Computed values

When C3 O1 Ti4 in #166 is calculated with MS0, the computed band gap is 0.00 eV. When Ca1 Mn1 O1 S1 in #36 is calculated with r2SCAN+rVV10 (remark: not the ground state), the computed band gap is 1.80 eV. We ran hybrid DFT (HSE06) on the (11-20) surface plane of zinc monoselenide (ZnSe) in #160 (6.0 Å thin film) and found that its computed band gap is 3.28 eV. In experiments on ZnSe (F-43m), the band gap is 2.7 eV (p-type). When Ag4 Au1 Cu2 In2 in #8 is calculated with DFT (LDA), the computed band gap is 0.00 eV. When Be3 S2 Te2 Zn1 in #35 is calculated with DFT-PBEsol, the computed band gap is 1.29 eV. We ran HISS+SOC on In1 Li2 Sc1 Te4 in #43 and found that its computed band gap is 0.41 eV. When the La2 Sc1 Y1(11-20) surface in #160 (7.0 Å thin film) is calculated with hybrid DFT (HSE06), the computed band gap is 0.00 eV. We ran hybrid DFT (HSE06) on RuSb in Pnma and found that its computed band gap is 0.00 eV. When it is measured, the band gap is 0 eV (a metal, no gap). When the Mg1 Nb2 S4(100) surface in #58 (14.3 Å thin film) is calculated with TASK (remark: doubtful: so small a gap may close between the k-points), the computed band gap is 0.07 eV. When O3 V1 Zn1 in #62 is calculated with hybrid DFT (HSE06) (remark: doubtful), the computed band gap is 1.55 eV. We ran DFT (r2SCAN) on a film with its surfaces parallel to the (100) planes of Au2 Sc2 Zn3 (~9 Å thick, indexed on the ordered crystal's axes) and found that its computed band gap is 0.00 eV. We ran SOGGA on the Al1 In2 Sb3(100) surface in #59 (10.0 Å thin film) and found that its computed band gap is 0.00 eV. When the Cd2 Hg1 S2 Te1(100) surface in #119 (10.8 Å thin film) is calculated with hybrid DFT (HSE06), the computed band gap is 1.51 eV. When As2 Cu1 Fe1 O6 in #146 is calculated with hybrid DFT (HSE06) (remark: doubtful: the cells may be in different spin or electronic states, so their differences needn't come from the stated change), the computed band gap is 0.52 eV. We ran GW (G₀W₀@r2SCAN) on Hg2 S3 Sn4 Te3 in #6 and found that its computed band gap is 0.82 eV. We ran DFT-PBEsol on the N4 Nb2 Ta1 V1(11-20) surface in #187 (7.2 Å thin film) and found that its computed band gap is 0.00 eV. When copper indium disulfide (CuInS2) in #33 is calculated with hybrid DFT (HSE06), the computed band gap is 1.34 eV. Measurements on CuInS2 (chalcopyrite, I-42d) find a band gap of 1.5 eV (298 K). We ran DFT-PBEsol on the Nd1 Ni1 Sb2(100) surface in #129 (4.3 Å thin film) and found that its computed band gap is 0.00 eV. When Cs3RbC4O4 in Amm2 is calculated with DFT (r2SCAN), the computed band gap is 2.86 eV. We ran DFT (r2SCAN) on the Au6 Ba2 Ga1 Zn1(11-20) surface in #166 (10.3 Å thin film) and found that its computed band gap is 0.00 eV. We ran MS-PBEl on the Ca1 Ge1 Mg1(100) surface in #62 (18.5 Å thin film) and found that its computed band gap is 0.17 eV. We ran HISS on Ir8 Rh1 in #139 and found that its computed band gap is 0.00 eV. We ran HSE06+D3 on Hf3 S3 Se2 Te1 in #8 and found that its computed band gap is 0.61 eV. We ran hybrid DFT (HSE06) on C1 N1 S2 Sc3 Y1 in #12 and found that its computed band gap is 0.00 eV. We ran hybrid DFT (HSE06) on a two-dimensional crystal of Mn1 Rh1 Se4 in #10 (1 monolayer) and found that its computed band gap is 0.00 eV. We ran optB88-vdW on the Au2 Cu1 Pd2(110) surface in #12 (3.5 Å thin film) and found that its computed band gap is 0.00 eV. We ran HISS+SOC on HgHfTiAg in Cmm2 and found that its computed band gap is 0.00 eV. We ran HISS on the (0001) surface of ZrCu3 in P63/mmc (8.4 Å film) and found that its computed band gap is 0.00 eV. When Ca2 I6 Mn1 in #148 is calculated with HISS, the computed band gap is 4.68 eV. We ran HSEsol+SOC on the Cs2 Pd1 Te2(010) surface in #71 (12.3 Å thin film) and found that its computed band gap is 0.56 eV. We ran PBEsol+D3 on the (11-20) surface plane of strontium nitride hydride (Sr2NH) in #166 (13.2 Å thin film) and found that its computed band gap is 1.31 eV. We ran hybrid DFT (HSE06) on the Ag1 Au1 Sb1(110) surface in #216 (4.5 Å thin film) and found that its computed band gap is 0.00 eV.